[PBEsol] CsBrCl2 (R-3m) (remark: without LO-TO splitting): ω_max(Γ) = 273 cm⁻¹
[r2SCAN] SrMgO2 (P4/nmm), keeping the BaMgO2 lattice (remark: without LO-TO splitting): ω_max(Γ) = 545 cm⁻¹
[r2SCAN+D3(BJ)] N2SeS2O2 (C2/c) (remark: without LO-TO splitting): ω_max(Γ) = 1213 cm⁻¹
[SevenNet-l3i5+D3(BJ) (machine-learned potential)] BiGaSb2S6 (R3m), keeping the BiInSb2S6 lattice (remark: without LO-TO splitting): ω_max(Γ) = 286 cm⁻¹
[PET-MAD-S 1.6 (machine-learned potential)] KNa2As (R3m) (remark: without LO-TO splitting): ω_max(Γ) = 218 cm⁻¹
[PBEsol] Cs2KNaOI2 (Immm), ε_biax = -2.4% in the (001) plane (remark: without LO-TO splitting): ω_max(Γ) = 270 cm⁻¹
[r2SCAN] Hg4MgS4Te (Imm2) (remark: without LO-TO splitting): ω_max(Γ) = 340 cm⁻¹
[LDA] PtPd2Cd (P4/mmm) (remark: without LO-TO splitting): ω_max(Γ) = 214 cm⁻¹
[r2SCAN] Rb2Sn2PSb (P3m1) (remark: without LO-TO splitting): ω_max(Γ) = 266 cm⁻¹
[PBEsol] ordered MoSi0.75Ge0.25 (C2/m) (remark: doubtful: it relaxed to a cell whose proportions differ from the given one's by over 8%; without LO-TO splitting): ω_max(Γ) = 433 cm⁻¹
[PBEsol] Ir2Al3 (P-3m1) (remark: without LO-TO splitting): ω_max(Γ) = 371 cm⁻¹
[PET-OMAD-S (machine-learned potential)] ZnGa2SnN4 (I-4) (remark: without LO-TO splitting): ω_max(Γ) = 641 cm⁻¹
[MACE-MPA-0 (machine-learned potential)] Ba2SnBiO6 (Fm-3m) (remark: without LO-TO splitting): ω_max(Γ) = 627 cm⁻¹
[PBEsol] Hg2Zn3S2Te3 (Imm2), -2% uniaxial strain along [100] (remark: without LO-TO splitting): ω_max(Γ) = 273 cm⁻¹
[PBEsol] chalcopyrite ZnSnP2 (remark: without LO-TO splitting): ω_max(Γ) = 350 cm⁻¹
[r2SCAN] Cu2ZnSnS4 (I-42m) (remark: without LO-TO splitting): ω_max(Γ) = 349 cm⁻¹; vs expt.: Cu2ZnSnS4 (I-4): highest zone-centre phonon 352 cm⁻¹ (single crystal, polarised Raman scattering)
[PBEsol] CsLi2As (R-3m) (remark: without LO-TO splitting): ω_max(Γ) = 431 cm⁻¹
[r2SCAN] Sr4Au4As3P (Imm2), biaxially strained by -1.5% in the (001) plane, cell otherwise fixed (remark: without LO-TO splitting): ω_max(Γ) = 310 cm⁻¹
[PET-OMat-S (machine-learned potential)] YFe2Ga2C (P4/mmm) (remark: without LO-TO splitting): ω_max(Γ) = 524 cm⁻¹
[PBEsol] Pt2Cu5Ni (I4/mmm), +2% biaxial strain in the (100) plane (remark: without LO-TO splitting): ω_max(Γ) = 259 cm⁻¹
[r2SCAN] YMoN3 (Pmc21) (remark: without LO-TO splitting): ω_max(Γ) = 928 cm⁻¹
[PBEsol] Hf4ZnAlC2 (P-6m2) (remark: without LO-TO splitting): ω_max(Γ) = 601 cm⁻¹
[PBEsol] NaLiS (P42/mmc) (remark: without LO-TO splitting): ω_max(Γ) = 363 cm⁻¹
[MACE-MPA-0 (machine-learned potential)] cubic Cu3N, biaxially strained by +2.4% in the (110) plane, cell otherwise fixed (remark: without LO-TO splitting): ω_max(Γ) = 560 cm⁻¹; vs expt.: Cu3N (cubic anti-ReO3, Pm-3m): highest zone-centre phonon 629.1 cm⁻¹ (film, FTIR reflectivity and transmissivity)